Simulation summary

Mo2SSe2Te [P3m1], bismuth substituting for tellurium, 1-in-4 doping, with +1.6% equibiaxial strain parallel to (0001); PET-MAD-S 1.6+D3(BJ) (machine-learned potential); substitutional energy: 0.85 eV
Bi3SbTe6, neutral antimony-on-bismuth antisite defect (site 3 of 3) in a sheet, 20-atom supercell; HSE06@PBE; theoretical energy gap between occupied and unoccupied states: 1.154 eV
BiMn [P63/mmc], (10-10) slab, 3.7 Å thick; PBEsol; average distance from each atom to its closest neighbor: 2.751 angstrom; vertical distance between the film's topmost and bottommost nuclei: 2.135 angstrom; smallest interatomic separation: 2.751 angstrom
SnSi2C3 [Cm], aluminum substituting for silicon (site 1 of 4), on 1 of 8 sublattice sites; PBE; lattice parameter along the a axis: 17.13 angstrom; lattice parameter b: 3.263 angstrom; unit-cell parameter c: 5.677 angstrom; average of the 4 shortest interatomic distances from the doping site: 2.039 angstrom; atomic volume change ΔΩ/Ω0: 1.091 %
SnTiO4 [I-4m2], indium substituting for tin, on 1 of 5 sublattice sites; PBE; largest on-site spin moment: 0.116 Bohr magnetons
Sb2STe2 [R3m], 2D sheet, 2-layer; HSE06@PBE (remark: doubtful); valence band maximum below the vacuum level: 5.79 eV
PdPtSi [I-4m2]; PBE; formation energy from the elements: -0.63 eV per atom
FeTi, film, in (110) orientation,, ca. 8 Å thick; r²SCAN; vacuum work function: 4.61 eV
ZnSe, (110) film, about 12 Å thick; PBEsol; EA: 3.96 eV
Tc [Fm-3m]; PBEsol; V/N: 14.0 Å^3/atom [lab value: Tc (P63/mmc): volume = 14.30 Å³/atom (diffraction)]
Al4InP3As2 [Cm], (010) slab, 6.0 Å thick; PBE+D4; valence band maximum below the vacuum level: 5.52 eV
Pb2ZrTiO6 [Pmm2], neutral Ti-on-Pb antisite, 30-atom cell, from the pure elements; r²SCAN (remark: doubtful: it includes the strain energy of another functional's geometry); energy of formation: -1.42 eV
Ag2GeS3 [Cmc21], (010) slab, 10.4 Å thick; PBEsol; theoretical min. direct gap: 0.998 eV [lab value: bulk Ag2GeS3 (Cmc21): smallest direct gap = 2.13 eV (powder, UV-vis diffuse reflectance)]
PbLi3NaO4 [P-1]; PBEsol; Debye temperature ΘD from the average sound velocity: 399.6 K
TaWMo [P3m1], neutral Mo-on-Ta antisite, 27-atom cell; PBE; near-Fermi-level density of states (DOS, window half-width ≈ 0.4 eV): 0.495 states/eV per atom
ZrO2, (100) film, about 10 Å thick, with S for the outermost O; PBEsol; EA: 5.26 eV